Simulation summary

Formula & Space group & Case & Functional & Remark & Result & experiment \\
\hline
AcRuCoO$_6$ & P$\bar{3}$1m & - & PET-OMat-S (machine-learned potential) & - & transverse speed of sound in a polycrystal 2.333 km/s; elastic Debye temperature 327.7 K & - \\
Hf3GaC & Pm-3m & - & LDA & - & formation energy -0.53 eV per atom & - \\
vacancy-ordered double perovskite rubidium chloroplatinate & - & biaxially strained by +0.5% in the (001) plane & HSE06 & doubtful: the result may have an error that comes from the set-up or the analysis & electron effective mass 0.72 electron masses & - \\
Zr$_3$CuAs & Cmcm & - & PBEsol & - & bulk modulus 115 GPa & - \\
AgCu2GaTe4 & I-42m & +2% biaxial strain in the (001) plane & MACE-MPA-0 (machine-learned potential) & - & energy relative to the unstrained cell 3.080 meV/atom; mean in-plane stress, positive in tension 0.879 GPa & - \\
Ga2CuGeO5 & P3m1 & - & rev-vdW-DF2 & - & formation energy -1.31 eV per atom & - \\
ordered Ga$_{0.2}$In$_{0.6}$Al$_{0.2}$N & Imm2 & - & SevenNet-l3i5 (machine-learned potential) & - & shear modulus (Hill average) 62.32 GPa; Young's modulus (Hill average) 163.4 GPa; Poisson's ratio (Hill average) 0.311; Vickers hardness (empirical estimate) 9.410 GPa; longitudinal speed of sound in a polycrystal 6.124 km/s; transverse speed of sound in a polycrystal 3.206 km/s & - \\
Sc$_4$RhCu$_2$In & R$\bar{3}$m & +1.5% shear strain between [0001] and [1-100] & PBEsol & - & density of states within about 0.2 eV of the Fermi level 0.665 states/eV per atom; energy relative to the unstrained cell 0.456 meV/atom; shear stress 0.547 GPa & - \\
YNb$_2$Al$_4$ & I4/mmm & - & PBEsol+SOC & - & density of states within about 0.2 eV of the Fermi level 0.559 states/eV per atom & - \\
NiZn$_2$O$_4$ & Imma & - & r²SCAN & doubtful: the average over energy may be far from the value at the Fermi level itself, and can even change the other way & density of states within about 0.4 eV of the Fermi level 0.336 states/eV per atom & - \\
NbO & Pm-3m & +0.75% uniaxial strain along [111] & PET-OMAD-S (machine-learned potential) & - & energy relative to the unstrained cell 0.449 meV/atom; uniaxial stress, positive in tension 1.644 GPa & - \\
Ni$_2$Ge & P$\bar{6}$2m & - & r²SCAN+rVV10 & - & computed band gap 0.00 eV & - \\
MgTaPtAu & P4/mmm & - & PBEsol & - & volume 16.4 Å³ per atom & - \\
ordered Mg$_{0.5}$Zn$_{0.5}$TeO$_4$ & P2 & - & PBEsol & - & mean distance from the Te site to its 6 nearest neighbours 1.961 Å & - \\
ordered CeSeBr$_{0.5}$Cl$_{0.5}$ & P$\bar{4}$m2 & -2% uniaxial strain along [001] & PBEsol+SOC & - & magnetic moment 0.30 μB per atom & - \\
Cd8S5Se2Te & P3m1 & - & WC & doubtful: it includes the strain energy of another functional's geometry & formation energy -0.56 eV per atom & - \\
HfSnO$_4$ & Pmn2$_1$ & +3% uniaxial strain along [001] & r²SCAN & - & energy relative to the unstrained cell 4.567 meV/atom; uniaxial stress, positive in tension 4.188 GPa & - \\
K2SeCl2Br4 & I4/m & - & WC & doubtful & hole mass (harmonic mean over directions) 1.999 m_e & - \\
ordered AgIn$_{0.5}$Ga$_{0.5}$S$_2$ & P$\bar{3}$m1 & - & HSE06 & - & computed smallest direct gap 2.049 eV & - \\
CaAu$_2$ & P6/mmm & - & LAK & - & volume 24.1 Å³ per atom & CaAu2 (Imma): volume = 21.88 Å³/atom (diffraction) \\
R-Nb2O5 & C2/m & +1% biaxial strain in the (010) plane & PBEsol & - & electron effective mass 0.62 electron masses & unstrained Nb2O5 (phase not stated): electron mass = 3 m_e (density-of-states) \\
Y$_2$PdZnO$_6$ & R$\bar{3}$ & - & MACE-MPA-0 (machine-learned potential) & - & elastic constant C44 31.85 GPa; Poisson's ratio (Hill average) 0.328; longitudinal speed of sound in a polycrystal 5.019 km/s; transverse speed of sound in a polycrystal 2.542 km/s; elastic Debye temperature 367.0 K & - \\
RuCu$_4$Ni & Amm2 & - & PBEsol & - & density 9.851 g/cm³; mean distance to the nearest neighbour 2.491 Å; lattice constant a 4.211 Å; lattice constant b 2.503 Å; lattice constant c 13.24 Å; mean distance from the Cu site to its 12 nearest neighbours 2.545 Å & - \\
Pb2CdS2Se & Imm2 & +2.25% shear strain between [001] and [100] & GLLB-SC & - & electron effective mass 0.20 electron masses & - \\